Computed values

PET-MAD-S 1.6 (machine-learned potential) gives Au2MgSiTe4 [I-4] (remark: without LO-TO splitting) a highest-frequency Γ mode without LO–TO splitting of 325 cm^-1. PBEsol predicts that SrRhZn [Imma] (remark: without LO-TO splitting) has a highest-frequency Γ mode without LO–TO splitting of 193 cm^-1. PBEsol gives monoclinic V$_{2}$NbC$_{2}$ [#15] (remark: without LO-TO splitting) a highest-frequency Γ mode without LO–TO splitting of 728 cm^-1. PET-OMat-S (machine-learned potential) predicts that trigonal ordered Cs$_{1.5}$K$_{0.5}$Mo$_{0.5}$W$_{0.5}$O$_{4}$ [#156] (remark: without LO-TO splitting) has a highest-frequency Γ mode without LO–TO splitting of 881 cm^-1. r2SCAN predicts that Cr8Al3B [P422] (remark: without LO-TO splitting) has a highest-frequency Γ mode without LO–TO splitting of 651 cm^-1. HSE06 predicts that tetragonal MgZr$_{2}$Rh [#99] (under 1.5 GPa) (remark: without LO-TO splitting) has a highest-frequency Γ mode without LO–TO splitting of 292 cm^-1. LDA predicts that SrAgBi [P63/mmc] (remark: without LO-TO splitting) has a highest-frequency Γ mode without LO–TO splitting of 146 cm^-1. HSE06 gives rhombohedral SrAlGaB$_{2}$O$_{7}$ [#146] (ε$_{biax}$ = +3% in the (0001) plane, all other strains zero) (remark: without LO-TO splitting) a highest-frequency Γ mode without LO–TO splitting of 1245 cm^-1. HISS gives NaCoO2 [P4/nmm] (remark: not the ground state; without LO-TO splitting) a highest-frequency Γ mode without LO–TO splitting of 871 cm^-1. In experiments on NaCoO2 (R-3m), the highest zone-centre phonon is 586 cm⁻¹ (powder, Raman scattering). MACE-MPA-0+D3(BJ) (machine-learned potential) gives triclinic In$_{3}$Ga$_{3}$SeS$_{2}$Te$_{3}$ [#1] (remark: without LO-TO splitting) a highest-frequency Γ mode without LO–TO splitting of 263 cm^-1. MEAM (force field) predicts that B2 NiMn [#221] (under uniaxial strain of +3% in the [111] direction) (remark: without LO-TO splitting) has a highest-frequency Γ mode without LO–TO splitting of 316 cm^-1. HSE06 gives rhombohedral Sr$_{3}$VPO$_{8}$ [#160] (under 10 GPa) (remark: without LO-TO splitting) a highest-frequency Γ mode without LO–TO splitting of 1087 cm^-1.